Calculated properties

Cd<sub>3</sub>Zn<sub>2</sub>Te<sub>5</sub> (space group Imm2) was studied in r²SCAN, where its volume equals 32 Å³/atom.
Within HISS, TiNbC (space group R-3m) is found to have a volume of 13 Å³/atom.
MgPt2In (space group I4/mmm) was studied in MACE-MPA-0 (machine-learned potential), where its volume equals 17 Å³/atom.
HgMg<sub>3</sub>S<sub>2</sub>Te<sub>2</sub> (space group P3m1) was studied in HSE, where its volume equals 28 Å³/atom.
Within r2SCAN+D3(BJ), CaSc<sub>2</sub>O<sub>4</sub> (space group Fd-3m) is found to have a volume of 13 Å³/atom. As measured, CaSc2O4 (Pnma) has a volume of 11.80 Å³/atom (diffraction).
InGaSb<sub>2</sub> (space group P-4m2) (m/n superlattice, m = 3, n = 3) was studied in GGA-PBEsol, where its volume equals 32 Å³/atom.
Within r2SCAN+SOC, Ba2Al7Si (space group P-4m2) is found to have a volume of 23 Å³/atom.
ScGaAl<sub>2</sub>N<sub>4</sub> (space group P3m1) (-0.5% uniaxial deformation along [0001]) was studied in LDA, where its volume equals 11 Å³/atom.
Within HISS, Ti<sub>2</sub>BiSb<sub>3</sub> (space group Fmm2) is found to have a volume of 22 Å³/atom.
Within r²SCAN, NaAg<sub>2</sub>BiBrCl<sub>5</sub> (space group P1) is found to have a volume of 27 Å³/atom.
Pb<sub>4</sub>CdSe<sub>2</sub>Te<sub>3</sub> (space group R3m) was studied in HSE, where its volume equals 31 Å³/atom.
Ag2RhO2F (space group P-3m1) was studied in r²SCAN, where its volume equals 13 Å³/atom.